formula	space group	system	functional	remark	highest Γ-point phonon frequency [cm⁻¹]	lab value
tetragonal barium titanate	-	+0.75% equibiaxial strain in (001)	GGA-PBE	without LO-TO splitting	556	unstrained BaTiO3 (tetragonal perovskite, P4mm): highest zone-centre phonon = 520 cm⁻¹ (powder, 300 K, Raman spectroscopy)
hexagonal lithium bromide (LiBr)	No. 194	-2% equibiaxial strain in (10-10)	GGA-PBE	doubtful; without LO-TO splitting	399	LiBr (Fm-3m): highest zone-centre phonon = 171 cm⁻¹ (film, 295 K, far-infrared transmission minimum)